Simulation summary

| compound | space group | case | method | remark | result | lab value |
|---|---|---|---|---|---|---|
| CdCN2 | R-3m | - | PBEsol0 | - | calculated VBM–CBM gap 4.33 eV | - |
| Cd3ZnSe3Te | Pm | -2.4% biaxial strain in the (010) plane, other dimensions held | GGA-PBEsol | - | strain energy per atom 12.26 meV per atom; half-trace of the in-plane stress tensor (compression negative) -3.052 GPa | - |
| Ge2 Mo1 Si2 W1 | No. 12 | - | HISS | - | average volume per atom 13.9 Å³/atom | - |
| As1 Cd1 P1 Si1 | No. 24 | - | LDA | - | average volume per atom 21.8 Å³/atom | - |
| Al1 Cu1 In1 Li1 Te4 | No. 82 | - | r²SCAN | doubtful | electron effective mass 0.45 m_0 | - |
| Co1 Mg1 Sb1 | No. 216 | - | HISS | - | average volume per atom 17.5 Å³/atom | - |
| Fe1 Rh2 Ta3 | No. 123 | keeping the Hf₃FeRh₂ lattice | r²SCAN | without LO-TO splitting | highest-frequency Γ mode without LO–TO splitting 208 1/cm | - |
| Ba1 Li1 Sb1 | No. 187 | - | PET-MAD-S 1.6 (machine-learned potential) | without LO-TO splitting | highest-frequency Γ mode without LO–TO splitting 332 1/cm | - |
| infinite-layer CaCuO₂ | - | -0.75% uniaxial deformation along [110] | HSE | without LO-TO splitting | highest-frequency Γ mode without LO–TO splitting 608 1/cm | CaCuO2 (infinite-layer, P4/mmm): highest zone-centre phonon = 573 cm⁻¹ (film, 300 K, infrared reflectivity) |
| TaMoCo6 | P4/mmm | - | EAM (force field) | - | average volume per atom 12.3 Å³/atom | - |
| Pb3 S2 Te1 | No. 164 | - | GGA-PBEsol | - | formation energy per atom -0.48 eV atom⁻¹ | - |
| Ge1 P1 W2 | No. 35 | - | OFR2 | - | average volume per atom 14.5 Å³/atom | - |
| Cu4 In1 Pd1 | No. 216 | - | LDA | - | formation energy per atom -0.10 eV atom⁻¹ | - |
| Pd5 Ti3 | No. 123 | - | SevenNet-l3i5 (machine-learned potential) | - | average volume per atom 15.7 Å³/atom | - |
| Ba1 Cr1 O6 Sr1 Ta1 | No. 216 | - | GGA-PBEsol | not the ground state | formation energy per atom -2.87 eV atom⁻¹ | - |
| ordered Al₁.₅In₀.₅S₃ | No. 8 | ε_biax = +2% in the (001) plane | HSE | - | calculated lowest direct band-gap energy E_dir 3.594 eV | - |